First-principles data

Sn3Ge (space group P-4m2) by DFT-r2SCAN -> mean atomic volume 32.0 A^3/atom
SnPbO$_{3}$ (space group R3c) by SevenNet-0 (machine-learned potential) -> mean atomic volume 14.1 A^3/atom; vs lab value: SnPbO3 (Fd-3m): volume = 15.39 Å³/atom (diffraction)
CdZn$_{3}$O$_{4}$ (space group Pm-3m) by DFT-PBE -> mean atomic volume 11.2 A^3/atom
Hg$_{5}$SeTe$_{4}$ (space group Cm) by Stillinger-Weber (force field) -> mean atomic volume 32.5 A^3/atom
Cu4SeSO10 (space group Cm) by MACE-MPA-0 (machine-learned potential) -> mean atomic volume 13.0 A^3/atom
GaInAsSb (space group R3m) by DFT-PBE -> mean atomic volume 29.8 A^3/atom
SnCdCu$_{2}$ (space group P-6m2) by MACE-MPA-0 (machine-learned potential) -> mean atomic volume 19.2 A^3/atom
Ag$_{5}$Cl$_{3}$Br$_{2}$ (space group Immm) by PET-OMAD-S (machine-learned potential) -> mean atomic volume 21.2 A^3/atom
Al$_{3}$ScYN$_{5}$ (space group Imm2) by PET-MAD-S 1.6 (machine-learned potential) -> mean atomic volume 10.4 A^3/atom
Cd$_{2}$TeS (space group P-4m2) by r²SCAN+D3(BJ) -> mean atomic volume 29.6 A^3/atom
B2 CsBr by SevenNet-0 (machine-learned potential) -> mean atomic volume 42.5 A^3/atom
NbTaNa$_{2}$O$_{6}$ (space group R3) by DFT-PBEsol -> mean atomic volume 11.9 A^3/atom
Sn$_{2}$CdCaO$_{6}$ (space group R3) by DFT-PBE -> mean atomic volume 13.8 A^3/atom
Ga4SbAs3 (space group P-43m) by MACE-MPA-0+D3(BJ) (machine-learned potential) -> mean atomic volume 24.2 A^3/atom
CoCu (space group R-3m) by EAM (force field) -> mean atomic volume 11.4 A^3/atom
Sb$_{4}$SeS$_{3}$Te$_{2}$ (space group Pm) by r²SCAN+rVV10 -> mean atomic volume 28.1 A^3/atom
Ge$_{2}$N$_{2}$O (space group Cmc2$_{1}$) by DFT-PBE -> mean atomic volume 14.3 A^3/atom; vs lab value: volume = 13.68 Å³/atom (diffraction)
GaAgTe$_{2}$ (space group I-42d) by DFT-r2SCAN -> mean atomic volume 30.5 A^3/atom; vs lab value: volume = 29.51 Å³/atom (diffraction)
InMo$_{3}$Te$_{3}$ (space group P6$_{3}$/m) by DFT-r2SCAN -> mean atomic volume 26.2 A^3/atom
TaVO$_{4}$ (space group Cmmm) by DFT-PBE -> mean atomic volume 11.3 A^3/atom
SiGe7 (space group R3) by SevenNet-l3i5 (machine-learned potential) -> mean atomic volume 21.4 A^3/atom
CdMg3O4 (space group Cm) by DFT-PBE -> mean atomic volume 13.3 A^3/atom
Zr$_{2}$SiGe (space group Pmmm) by PET-OMAD-S (machine-learned potential) -> mean atomic volume 18.1 A^3/atom
Al$_{2}$Ga$_{2}$NAsP$_{2}$ (space group Pm) by DFT-PBE -> mean atomic volume 19.0 A^3/atom
monoclinic HfO$_{2}$ by DFT-PBEsol -> mean atomic volume 11.3 A^3/atom; vs lab value: volume = 11.53 Å³/atom (diffraction)
delafossite CuRhO2 (space group R-3m) by DFT-PBEsol -> mean atomic volume 11.5 A^3/atom; vs lab value: volume = 11.71 Å³/atom (diffraction)
Au$_{2}$Na$_{5}$KO$_{2}$ (space group I4/mmm) by DFT-PBE -> mean atomic volume 21.2 A^3/atom
Au3CuSn4 (space group C2/m) by DFT-PBEsol -> mean atomic volume 21.5 A^3/atom
Al$_{10}$InMg (space group C2/m) by MACE-MPA-0 (machine-learned potential) -> mean atomic volume 17.7 A^3/atom
rock salt NaF (space group Fm-3m) by PBE+D3 -> mean atomic volume 12.6 A^3/atom; vs lab value: volume = 12.49 Å³/atom (341 K, diffraction)
RuZrSi$_{2}$ (space group Pmc2$_{1}$) by PET-OMat-S (machine-learned potential) -> mean atomic volume 16.0 A^3/atom
Ga$_{4}$TeS$_{3}$ (space group P3m1) by PET-OMat-S+D3(BJ) (machine-learned potential) -> mean atomic volume 23.4 A^3/atom